DFT results

Compound, Symmetry, Case, measured, Functional, Remark, Result
Mg2Al2FeS6, C2/m, -, -, PET-OMat-S (machine-learned potential), -, bulk modulus 76 GPa
ordered Sn0.625Ge0.375O, "P4mm, No. 99", under biaxial strain of +1.2% in the (001) plane, -, rev-vdW-DF2, -, lattice constant a 3.801 Å; lattice constant c 18.57 Å; density 5.813 g/cm³; mean distance to the nearest neighbour 2.177 Å; shortest distance from Sn to its first shell of neighbours 2.231 Å; longest distance from Sn to its first shell of neighbours 2.241 Å
CoNi4PdPt2Si4, "Amm2, No. 38", under biaxial strain of +0.5% in the (001) plane, -, r2SCAN, -, longest distance from Pt to its first shell of neighbours 2.989 Å; strain normal to the (001) plane -0.419 %
Al8CoPt2Ru5, "I4/mmm, No. 139", under biaxial strain of +2% in the (100) plane, -, PBEsol, -, volume 14 Å³ per atom
CoFeSn, "P63/mmc, No. 194", -, -, MACE-MPA-0 (machine-learned potential), -, energy of formation 0.1 eV per atom
MnFe3Co2Pt4, Pmm2, -, -, SCAN+rVV10, -, density of states within about 0.2 eV of the Fermi level 0.618 states/eV per atom; spin polarisation near the Fermi level -51.96 %; largest spin moment on one atom 3.605 μB
AlCoNi2, "P4/mmm, No. 123", -, -, PET-OMat-S (machine-learned potential), -, volume 11 Å³ per atom
Tl2MgCl2I2, I4/mmm, at 1.5 GPa, -, PBEsol, -, bulk modulus 34 GPa
Ca3HfO7Ti, "I4mm, No. 107", at 8 GPa, -, LAK, -, calculated band gap 2.5 eV
Hf2Mn2N, "Cmmm, No. 65", with the lattice vectors of Hf2Ti2N, -, r2SCAN, -, bulk modulus 76 GPa
AgNi, "Pmma, No. 51", ferromagnetic (010) sheets with alternating magnetization, -, optB88-vdW, -, density of states within about 0.4 eV of the Fermi level 1.700 states/eV per atom; largest spin moment on one atom 0.000 μB
Hg2Al3, P-3m1, -, -, PBEsol, -, density of states within about 0.2 eV of the Fermi level 0.359 states/eV per atom
Ta3MoN2, P3m1, -, -, RPA@r2SCAN, -, energy of formation -0.7 eV per atom
ordered YAs0.125P0.375Sb0.5, "I4/mmm, No. 139", -, -, SCAN+rVV10, doubtful: it includes the strain energy of another functional's geometry, energy of formation -1.5 eV per atom
Cu3Au-type Ni3Sn, -, -, -, PBEsol, -, bulk modulus 189 GPa
chalcopyrite CuBSe2, I-42d, -1.5% biaxial strain in the (001) plane, -, SOGGA11, -, "median energy of the optical transitions 4.376 eV; energy relative to the unstrained cell 3.159 meV/atom; mean in-plane stress, positive in tension -1.933 GPa"
MoPd2Ag, P4/mmm, at 16 GPa, -, PBEsol+DMFT, -, largest lasting moment of a d shell in the paramagnet 2.129 μB; largest instantaneous moment of a d shell 2.705 μB
NiPtW2, "I4/mmm, No. 139", -, -, r2SCAN, -, calculated band gap 0.0 eV
Cl6Cs2RhTl, "Fm-3m, No. 225", -, -, LDA, -, lowest optical phonon at the zone centre (negative if imaginary) 40.45 cm⁻¹
Nb2TiN3, Immm, -1.5% biaxial strain in the (100) plane, -, PBEsol, -, volume 10 Å³ per atom
bcc V, -, uniaxially strained by +0.75% along [111], unstrained V (Im-3m): volume = 13.88 Å³/atom (diffraction), HSE06, -, volume 13 Å³ per atom
RhCo2Ir2Al5, P4/mmm, -, -, r2SCAN+SOC, -, net moment 0.1 μB per atom
CO2, "P42/mnm, No. 136", relaxed from P41212, -, RPA@r2SCAN, -, energy of formation -1.4 eV per atom
BrCl14P3, "I4/m, No. 87", uniaxially strained by -3% along [110], -, r2SCAN, doubtful, hole mass (harmonic mean over directions) 4.405 m_e